{"formula": "Sc3IF8", "sg": "I4mm, #107", "xc": "DFT-r2SCAN", "volume [Å³ per atom]": 18.2}
{"formula": "Pb2Pd2Ba", "sg": "P4/nmm, #129", "xc": "DFT-PBEsol", "volume [Å³ per atom]": 25.4}
{"formula": "NiAs-type ZrTe", "lab value": "volume 22.49 Å³/atom (diffraction)", "xc": "r²SCAN+rVV10", "volume [Å³ per atom]": 23.9}
{"formula": "Cd3K2GeP4", "sg": "Cm, #8", "xc": "r²SCAN+rVV10", "volume [Å³ per atom]": 24.6}
{"formula": "Be3Cu2Os", "sg": "P4/mmm, #123", "xc": "DFT-r2SCAN", "volume [Å³ per atom]": 10.1}
{"formula": "Pb2BrCl3", "sg": "P-4m2, #115", "xc": "DFT-r2SCAN", "volume [Å³ per atom]": 29.9}
{"formula": "InTe", "sg": "C2/m, #12", "lab value": "InTe (Fm-3m): volume 29.22 Å³/atom (diffraction)", "xc": "r²SCAN+rVV10", "volume [Å³ per atom]": 35.5}
{"formula": "RbN4Cl", "sg": "P-4m2, #115", "xc": "r²SCAN+rVV10", "volume [Å³ per atom]": 27.6}
{"formula": "ZnYGe", "sg": "P63/mmc, #194", "xc": "DFT-r2SCAN", "volume [Å³ per atom]": 20.1}
{"formula": "SnPb", "sg": "P4/mmm, #123", "xc": "DFT-PBEsol", "volume [Å³ per atom]": 28.3}
{"formula": "Tl2IBr", "sg": "Fm-3m, #225", "xc": "rev-vdW-DF2", "volume [Å³ per atom]": 34.3}
{"formula": "GaZnTeCl3", "sg": "C2/m, #12", "xc": "optB86b-vdW", "volume [Å³ per atom]": 28.0}
{"formula": "Al2Pt5Y", "sg": "I4/mmm, #139", "xc": "DFT-r2SCAN", "volume [Å³ per atom]": 15.8}
{"formula": "HgICl", "sg": "I212121", "xc": "HSE06+D3", "volume [Å³ per atom]": 34.2}
{"formula": "Cu2ZrCl6", "sg": "P-3", "xc": "r²SCAN+D4", "volume [Å³ per atom]": 23.0}
{"formula": "ThGe2O6", "sg": "R32, #155", "xc": "DFT-r2SCAN", "volume [Å³ per atom]": 11.4}
{"formula": "Mo3ScC3", "sg": "Pm-3m, #221", "xc": "DFT-r2SCAN", "volume [Å³ per atom]": 11.7}
{"formula": "Al2Li3", "sg": "R-3m, #166", "xc": "DFT-r2SCAN", "volume [Å³ per atom]": 16.2}
{"formula": "rhombohedral BaCeO3", "sg": "R-3c", "lab value": "volume 17.32 Å³/atom (diffraction)", "xc": "DFT-r2SCAN", "volume [Å³ per atom]": 17.2}
{"formula": "FeO", "sg": "P4/nmm, #129", "lab value": "FeO (R-3m): volume 10.07 Å³/atom (8 K, diffraction)", "xc": "DFT-r2SCAN", "volume [Å³ per atom]": 9.6}
{"formula": "OsReLu", "sg": "Imma, #74", "case": "NSP calculation", "xc": "DFT-r2SCAN", "volume [Å³ per atom]": 17.6}
{"formula": "BeMgAs4", "sg": "F222, #22", "xc": "DFT-HSE06", "volume [Å³ per atom]": 20.6}
{"formula": "Al2Rh3Mg2", "sg": "R-3m, #166", "xc": "DFT-r2SCAN", "volume [Å³ per atom]": 15.8}
{"formula": "In3Li2", "sg": "C2/m, #12", "xc": "DFT-r2SCAN", "volume [Å³ per atom]": 21.3}
{"formula": "SnLiP", "sg": "R-3m, #166", "xc": "r²SCAN+rVV10", "volume [Å³ per atom]": 20.4}
{"formula": "In4KCl5", "sg": "I-4, #82", "xc": "r²SCAN+rVV10", "volume [Å³ per atom]": 28.9}
{"formula": "WNb2O7", "sg": "I-4m2, #119", "xc": "DFT-r2SCAN", "volume [Å³ per atom]": 13.4}
{"formula": "PdNiSi2", "sg": "Pmc21, #26", "xc": "DFT-r2SCAN", "volume [Å³ per atom]": 13.3}
{"formula": "Cd2SrAs2", "sg": "P-3m1, #164", "xc": "r²SCAN+rVV10", "volume [Å³ per atom]": 25.4}
{"formula": "IrTeI", "sg": "P21/m, #11", "xc": "r²SCAN+rVV10", "volume [Å³ per atom]": 28.5}
{"formula": "Ba2SrAsN", "sg": "Ama2", "xc": "DFT-HSE06", "volume [Å³ per atom]": 29.3}
{"formula": "InBiTeSe2", "sg": "P3m1, #156", "xc": "HSE06+D3", "volume [Å³ per atom]": 27.4}